1. Ga$_3$As$_2$Sb (P31m, No. 157): r²SCAN volume 24.7 Å³ per atom
2. Ti$_6$V$_6$Mn$_2$Cu (Fmmm, No. 69): r2SCAN+rVV10 density of states within about 0.4 eV of the Fermi level 1.157 states/eV per atom
3. LaSF (P-6m2, No. 187), selenium-on-fluorine substitution, 1 in 18: RS-DDH (remark: doubtful: the cells may be in different spin or electronic states, so their differences needn't come from the stated change) computed widest gap near the Fermi level 1.113 eV [experimental value: undoped LaSF (P4/nmm): optical gap = 2.8 eV (at an unstated temperature)]
4. NbMoS$_3$Se (Pm, No. 6), 2D form, 2 layers: HSE03 (remark: doubtful) work function 6.05 eV
5. AgCu$_7$ (P2/m, No. 10): PET-MAD-S 1.6 (machine-learned potential) volume 12.2 Å³ per atom
6. BaIrGe (P4/nmm, No. 129): MACE-MPA-0 (machine-learned potential) formation energy -0.58 eV per atom
7. PtAuGa2 (Pmc21), (110) surface, 9.3 Å film: SevenNet-0 (machine-learned potential) surface energy 0.67 J/m²
8. InB$_4$N$_4$P (R3m, No. 160), arsenic-on-phosphorus substitution, 14.3% As: r2SCAN+SOC density of states within about 0.4 eV of the Fermi level 0.125 states/eV per atom
9. (001) Y$_2$Pt$_2$In$_3$ surface (C2/m, No. 12), 13.6 Å film: r²SCAN mean distance to the nearest neighbour 2.830 Å, distance between the film's outermost nuclei 12.83 Å, shortest distance between two atoms 2.743 Å
10. FePt2, (10-10) film, about 15 Å thick: PBEsol lattice constant a 4.309 Å, lattice constant b 5.313 Å, mean distance to the nearest neighbour 2.505 Å, height between the outermost atoms 13.47 Å
11. BaSrCa$_4$P$_4$ (C2/m, No. 12): B3LYP (remark: doubtful: it includes the strain energy of another functional's geometry) energy of mixing from BaCa2P2 and SrCa2P2 in the P-3m1 structure 5.998 meV/atom
12. (110) Hf$_4$VC$_5$ surface (I4/mmm, No. 139), 9.1 Å film: r²SCAN work function 3.78 eV
13. NbMo$_{15}$ (Pm-3m, No. 221), neutral molybdenum vacancy (site 3 of 4), 32-atom cell: HSE06 density of states within about 0.4 eV of the Fermi level 0.473 states/eV per atom
14. Ta4InC2As (P-6m2), neutral In vacancy, 32-atom cell, from the pure elements: r2SCAN+SOC formation energy 2.04 eV
15. B3 BeS, bromine-on-sulfur substitution, 3.7% Br: r²SCAN lattice constant a 4.881 Å, mean distance from the doped site to its 4 nearest neighbours 2.360 Å, change in volume per atom 0.772 %
16. Cd$_7$HgSe$_7$Te (P3m1, No. 156), gallium-on-cadmium substitution (site 4 of 7), 14.3% Ga: r²SCAN lattice constant a 4.401 Å, lattice constant c 28.06 Å, mean distance from the doped site to its 4 nearest neighbours 2.580 Å, change in volume per atom -0.995 %